B19 MoRh (Pmma)
functional: RPA@r²SCAN
remark: doubtful: it includes the strain energy of another functional's geometry
formation energy from the elements: -0.21 eV per atom

Pb2Sn2SeTe3 (R3m), ε_biax = +0.5% in the (0001) plane
functional: DFT (PBEsol)
remark: without LO-TO splitting
maximum zone-center phonon frequency (no LO-TO splitting): 137 cm⁻¹

Rb2PdH6 (Fm-3m), +0.8% [110] uniaxial strain
functional: PET-OMat-S+D3(BJ) (machine-learned potential)
elastic strain energy: 0.063 meV atom⁻¹
axial stress under uniaxial loading (tensile positive): 0.155 GPa

BaAgInSn2 (Imm2)
functional: r2SCAN meta-GGA
e-ph coupling constant: 0.495
mean free path of electrons at 300 K: 6.853 nm

BaSrNi2Si2 (P4mm), lattice parameters set to BaCaNi2Si2 values
functional: rev-vdW-DF2
density of electronic states g(E) within roughly 0.2 eV on either side of the Fermi level: 0.763 states/eV per atom

BaSr7Pb16 (Pm)
functional: MGGAC
density of electronic states g(E) within roughly 0.4 eV on either side of the Fermi level: 0.371 states/eV per atom

Co6Zn3SiGe2 (Cmmm)
functional: HISS
average volume per atom: 11.0 Å³/atom

LiO (C2/m)
functional: GW (G0W0@r²SCAN)
calculated band gap: 6.42 eV
experiment: LiO (P63/mmc): optical gap 3.0 eV (powder, 295 K, UV/Vis diffuse reflectance)

NaLiSrSiO4 (I-4)
functional: GW (G0W0@PBE)
calculated band gap: 7.01 eV

zinc-blende BeS (F-43m), +2% biaxial strain in the (111) plane, other dimensions held
functional: HSE06 hybrid DFT
calculated direct gap E_g,dir: 6.489 eV

Pb3ZnS2Se2 (R3m), lattice parameters set to Pb3CdS2Se2 values
functional: r2SCAN meta-GGA
remark: without LO-TO splitting
maximum zone-center phonon frequency (no LO-TO splitting): 233 cm⁻¹

Mg4CuTl (I422)
functional: HSE06 hybrid DFT
calculated band gap: 0.00 eV

W4S5Se3 (P3m1), at 1.5 GPa
functional: rVV10
calculated band gap: 0.55 eV

Nb2Ru (Fmmm)
functional: BLYP
density of electronic states g(E) within roughly 0.4 eV on either side of the Fermi level: 0.946 states/eV per atom

BeSiBiSb (Cc)
functional: PET-OMAD-S (machine-learned potential)
speed of sound (shear waves, polycrystal): 2.258 km/s
Debye temperature derived from elastic moduli: 254.3 K

LiSnAs (P63mc)
functional: DFT (PBEsol)
formation energy from the elements: -0.23 eV per atom